DFT results

| compound | space group | case | functional | computed smallest direct gap [eV] | measured |
|---|---|---|---|---|---|
| h-boron nitride | P63/mmc, hexagonal | - | DD-RSH-CAM | 7.304 | BN (hexagonal layered, P63/mmc): smallest direct gap 6.36 eV (film, 300 K, photocurrent excitation spectroscopy) |
| hexagonal sodium disulfide | P-6m2, hexagonal | - | PBEsol | 1.383 | - |
| monoclinic InSrClBr2 | P21/m, monoclinic | - | HSE06 | 3.730 | - |
| CdI2-type SiS2 | P-3m1 | +0.5% uniaxial strain along [11-20] | mBJ | 2.828 | - |
| Lu2SiO5 | I41/amd | - | HISS+SOC | 5.855 | Lu2SiO5 (C2/c): optical gap 6.6 eV (8 K) |
| tetragonal SrIn2F4 | I4/mmm, tetragonal | - | vdW-DF2 | 3.110 | - |
| tetragonal ZnMgO2 | I-42d, tetragonal | - | r2SCAN0+SOC | 4.816 | ZnMgO2 (alloy, P63mc): band gap 4.5 eV (film) |
| hexagonal Zn2MgO3 | P63mc, hexagonal | - | DD-r2SCANH | 4.375 | Zn2MgO3 (alloy, P63mc): band gap 3.99 eV (film, optical transmission) |
| trigonal SnLiRbCl6 | P312, trigonal | under 2 GPa pressure | HISS | 5.183 | - |
| tetragonal mercurous fluoride | I4/mmm, tetragonal | - | revM06 | 5.259 | - |
| orthorhombic Ga3In2Sb5 | Imm2, orthorhombic | - | LAK | 0.325 | Ga0.6In0.4Sb (alloy, F-43m): band gap 0.4 eV (polycrystal, 300 K, electrical and optical) |
| monoclinic strontium orthostannate | P21/m, monoclinic | - | revPBE0 | 4.957 | Sr2SnO4 (Cmce): optical gap 4.6 eV (roughly, at an unstated temperature, by optical absorption) |